Computed values

Task: estimate the PBEsol result for R8 Si.
Answer: V/N 17.7 A^3/atom
As measured, Si (Fd-3m) has a volume of 20.02 Å³/atom (298 K, diffraction).

Task: estimate the HSE06@PBE result for ordered Si$_{0.5}$Ge$_{0.5}$O$_2$ (100) (Cmmm, No. 65) (6.1 Å slab).
Answer: CBM depth below vacuum 4.67 eV

Q: What does MS2 give for the point defect V$_{Al}$ (q = 0) (site 2 of 3) in ordered Ga$_{0.5}$Al$_{0.5}$As (P1, No. 1) (24-atom cell, chemical potentials of the pure elements) (remark: doubtful: it includes the strain energy of another functional's geometry)?
A: The defect formation energy is 4.37 eV.

Task: estimate the PBEsol result for the (11-20) surface of Ge3Si (R3m) (6.0 Å film, hydrogen-capped).
Answer: VBM depth below vacuum 4.59 eV

Q: What does PBEsol give for the point defect H$_{i}$ (q = 0) in orthorhombic LiMgN (cell size N$_{atoms}$ = 24)?
A: The largest displacement magnitude among host-lattice atoms is 0.343 Å.

Task: estimate the revTPSS result for WTi$_3$C$_4$ (C2/m, No. 12).
Answer: near-Fermi-level density of states (DOS, window half-width ≈ 0.4 eV) 0.270 states/eV per atom

Task: estimate the PBEsol result for Nb$_2$Se$_3$ (010) (P2$_1$/m, No. 11) (5.2 Å slab).
Answer: calculated minimum vertical band gap 0.293 eV

Q: What does PBE give for the point defect N$_{C}$ in Si$_2$GeC (P6$_3$mc, No. 186) (sublattice concentration 1/8)?
A: The cell length a is 3.495 Å, the cell parameter along the c axis is 11.81 Å, the mean dopant–neighbour distance over the 4 closest atoms is 2.074 Å and the ΔV$_{atom}$/V$_{atom}$ is 0.765 %.

Task: estimate the PBEsol result for NaScHgCd (P4mm, No. 99).
Answer: near-Fermi-level density of states (DOS, window half-width ≈ 0.4 eV) 0.708 states/eV per atom

Q: What does PBEsol give for La4BiSb (I4mm)?
A: The near-Fermi-level density of states (DOS, window half-width ≈ 0.4 eV) is 1.206 states/eV per atom.

Task: estimate the PBE0 result for wurtzite BP (P63mc).
Answer: calculated E$_g$ 2.46 eV
When BP (F-43m) is measured, the band gap is 2.0 eV (298 K).

Task: estimate the MS2 result for IrRu (C2/m, No. 12).
Answer: near-Fermi-level density of states (DOS, window half-width ≈ 0.4 eV) 0.909 states/eV per atom

Task: estimate the MACE-MPA-0 (machine-learned potential) result for the point defect Li$_{Ge}$ (q = 0) (4-fold site) in LiSr$_2$Ge$_3$ (Pnnm, No. 58) (48-atom cell, chemical potentials of the pure elements).
Answer: defect formation energy 0.97 eV

Q: What does PBEsol give for villiaumite (NaF)?
A: The V/N is 12.4 A^3/atom.
In the lab, it shows a volume of 12.49 Å³/atom (341 K, diffraction).

Q: What does PBEsol give for zinc-blende HgSe (110) (F$\bar{4}$3m, No. 216) (4.3 Å slab)?
A: The VBM depth below vacuum is 5.33 eV.
Experimentally, HgSe (F-43m) has an ionisation energy of 5.8 eV (photoelectric threshold).

Q: What does PW91 give for KTaO$_3$ (R$\bar{3}$, No. 148)?
A: The calculated E$_g$ is 4.47 eV.
When KTaO3 (Pm-3m) is measured, the band gap is 3.5 eV (powder, diffuse reflectance).